Calculated properties

Task: estimate the GFN1-xTB (tight binding) result for TiMoS3Se (P3m1) (+2.25% uniaxial strain along [11-20]) (remark: doubtful: it relaxed to a cell whose proportions differ from the given one's by over 8%).
Answer: density of states within about 0.2 eV of the Fermi level 0.696 states/eV per atom, energy relative to the unstrained cell 3.201 meV/atom and uniaxial stress, positive in tension 2.449 GPa

Task: estimate the HSE06 result for InGa<sub>2</sub>N<sub>2</sub>As (No. 156) (at 5 GPa).
Answer: density of states within about 0.2 eV of the Fermi level 0.067 states/eV per atom

Q: What does r2SCAN give for ZrTa<sub>3</sub>Nb<sub>4</sub> (No. 123)?
A: The density of states within about 0.2 eV of the Fermi level is 1.524 states/eV per atom.

Task: estimate the PBEsol result for YPdAlSi<sub>2</sub> (No. 119).
Answer: density of states within about 0.2 eV of the Fermi level 0.324 states/eV per atom, shear modulus (Hill average) 51.12 GPa, Young's modulus (Hill average) 134.9 GPa, elastic constant C11 196.6 GPa, elastic constant C12 70.46 GPa and elastic constant C13 96.92 GPa

Task: estimate the WC result for Co<sub>2</sub>CuAl (No. 225).
Answer: density of states within about 0.2 eV of the Fermi level 1.193 states/eV per atom, mean Fermi velocity 2.099 10⁵ m/s, spin polarisation near the Fermi level -74.07 % and largest spin moment on one atom 0.621 μB

Q: What does rev-vdW-DF2 give for AgPt<sub>2</sub>Zn (No. 119)?
A: The density of states within about 0.2 eV of the Fermi level is 0.558 states/eV per atom and the mean Fermi velocity is 4.563 10⁵ m/s.

Q: What does AM05 give for SrMnGe (No. 129) (-1% uniaxial strain along [001])?
A: The density of states within about 0.2 eV of the Fermi level is 0.651 states/eV per atom, the spin polarisation near the Fermi level is -34.62 % and the largest spin moment on one atom is 2.242 μB.
Experiment gives unstrained SrMnGe (P4/nmm) an ordered moment of 3.29 μB (powder, for Mn, neutron diffraction).

Task: estimate the optB88-vdW result for TiTa<sub>2</sub>Mn<sub>3</sub> (No. 123).
Answer: density of states within about 0.2 eV of the Fermi level 0.746 states/eV per atom and largest spin moment on one atom 0.012 μB

Q: What does optPBE-vdW give for Sc<sub>3</sub>ZnAl<sub>2</sub> (No. 123)?
A: The density of states within about 0.2 eV of the Fermi level is 0.578 states/eV per atom.

Q: What does rev-vdW-DF2 give for Y<sub>3</sub>Mg<sub>2</sub>Al (No. 123) (on the lattice of Y3Ag2Al)?
A: The density of states within about 0.2 eV of the Fermi level is 0.905 states/eV per atom.

Task: estimate the rev-vdW-DF2 result for Au<sub>3</sub>Zn<sub>2</sub> (No. 71) (on the lattice of Au3Cu2).
Answer: density of states within about 0.2 eV of the Fermi level 0.250 states/eV per atom

Task: estimate the HSE06 result for CuAl (P42/mmc) (remark: doubtful).
Answer: density of states within about 0.2 eV of the Fermi level 0.188 states/eV per atom

Task: estimate the BLYP result for PdAuNiSn<sub>2</sub> (No. 156).
Answer: density of states within about 0.2 eV of the Fermi level 0.408 states/eV per atom

Q: What does SG4 give for Nb2VRh (P4/mmm) (+3% biaxial strain in the (001) plane)?
A: The density of states within about 0.2 eV of the Fermi level is 0.931 states/eV per atom, the mean Fermi velocity is 3.005 10⁵ m/s, the energy relative to the unstrained cell is 25.79 meV/atom and the mean in-plane stress, positive in tension is 8.820 GPa.

Q: What does LAK give for Ca<sub>2</sub>AgIn (No. 123)?
A: The density of states within about 0.2 eV of the Fermi level is 0.593 states/eV per atom.

Task: estimate the rSCAN result for Zr2CuGe (P4/mmm) (on the lattice of Ti2CuGe).
Answer: density of states within about 0.2 eV of the Fermi level 0.614 states/eV per atom

Q: What does HSE06 give for Ta<sub>2</sub>P<sub>3</sub> (No. 187) (on the lattice of Mo2P3)?
A: The density of states within about 0.2 eV of the Fermi level is 0.434 states/eV per atom.

Q: What does PBEsol give for BaScMg<sub>2</sub>In<sub>2</sub> (No. 164)?
A: The density of states within about 0.2 eV of the Fermi level is 0.680 states/eV per atom, the shear modulus (Hill average) is 26.10 GPa, the Young's modulus (Hill average) is 64.16 GPa, the elastic constant C11 is 87.01 GPa, the elastic constant C12 is 29.92 GPa and the elastic constant C13 is 17.30 GPa.

Task: estimate the EV93 result for TaZrMo<sub>4</sub> (No. 216).
Answer: density of states within about 0.2 eV of the Fermi level 0.630 states/eV per atom

Q: What does PBEsol+SOC give for Sc<sub>3</sub>RhAl<sub>3</sub>Sn<sub>2</sub> (No. 189)?
A: The density of states within about 0.2 eV of the Fermi level is 0.341 states/eV per atom.

Q: What does HSEsol give for La<sub>2</sub>Rh<sub>3</sub>Zn (No. 166)?
A: The density of states within about 0.2 eV of the Fermi level is 0.369 states/eV per atom.

Q: What does PBEsol give for Ag<sub>2</sub>MgGeTe<sub>4</sub> (No. 121) (on the lattice of K2MgGeTe4)?
A: The density of states within about 0.2 eV of the Fermi level is 0.125 states/eV per atom.

Task: estimate the HSE06 result for Mg<sub>3</sub>PdZn<sub>2</sub> (No. 123).
Answer: density of states within about 0.2 eV of the Fermi level 0.269 states/eV per atom

Q: What does r2SCAN give for WCuSe<sub>2</sub> (No. 186)?
A: The density of states within about 0.2 eV of the Fermi level is 0.401 states/eV per atom.